At the DFT (r2SCAN) level, Mg<sub>2</sub>ZrIn [P4/mmm] shows a near-Fermi-level density of states (DOS, window half-width ≈ 0.2 eV) of 0.457 states/eV per atom, an average v<sub>F</sub> of 4.737 10⁵ m/s, a ħω_p (directional average) of 4.007 eV, a Drude ħω_p (ab-plane component) of 4.030 eV, a c-axis unscreened plasma energy of 3.962 eV and a bulk resistivity × MFP, directional mean of 18.35 10⁻¹⁶ Ω m².
According to evGW0@r2SCAN, K2SeSO5 [P1] has a computed lowest direct band-gap energy E<sub>dir</sub> of 7.566 eV.
According to DFT-PBEsol, InGeTe<sub>2</sub> [R-3m] has a volume per atom of 27 Å³/atom.
According to SevenNet-0 (machine-learned potential), Sr<sub>3</sub>CaN<sub>2</sub>F<sub>2</sub> [R-3m] has a ΔE<sub>f</sub> of -1.9 eV/atom.
According to DFT-PBEsol, In2SnBr2I2 [C2/m] has a lattice parameter along the a axis of 15.48 Å, a lattice parameter b of 4.330 Å, a c-axis length of 8.111 Å, a crystal density of 5.047 g/cm³, a mean nearest-neighbour distance of 3.099 Å and an angle β between the conventional lattice vectors a and c of 112.7 °.
According to DFT (r2SCAN), LiGaSTe [Cc] has a volume per atom of 25 Å³/atom.
At the TASK level, Ca<sub>2</sub>MgN<sub>2</sub> [C2/m] ((001) in-plane biaxial strain of +0.5%) shows a computed E<sub>g</sub> of 1.3 eV.
According to PET-OMAD-S (machine-learned potential), zirconium(III) nitride [P-62m] ((0001) in-plane biaxial strain of -1.2%) has a volume per atom of 13 Å³/atom. In experiments on unstrained ZrN (Fm-3m), the volume is 11.99 Å³/atom (diffraction).
At the r2SCAN+rVV10 level, NiSe<sub>6</sub>IBr [P1] shows a computed E<sub>g</sub> of 0.6 eV.
At the MACE-MPA-0 (machine-learned potential) level, Sn<sub>2</sub>Ge<sub>2</sub>SSe<sub>3</sub> [R3m] (uniaxial [11-20] strain of +0.75%) (remark: doubtful: it relaxed to a cell whose proportions differ from the given one's by over 8%) shows a lowest zone-center optical phonon frequency (negative if imaginary) of 42.41 1/cm.
At the DFT (r2SCAN) level, Li<sub>2</sub>Zn<sub>2</sub>AsP [Cm] shows a hole conductivity effective mass (directional harmonic mean) of 0.219 m_0, a frequency of the highest optical mode at Γ in the computed cell of 342.1 1/cm and an E<sub>mix</sub> (ref. LiZnAs and LiZnP, both P63mc) of 3.504 meV/atom.
At the r2SCAN+D4 level, BaMg2As2O8 [R-3] (at 1.5 GPa) (remark: without LO-TO splitting) shows a maximum zone-center phonon frequency (no LO-TO splitting) of 918 1/cm.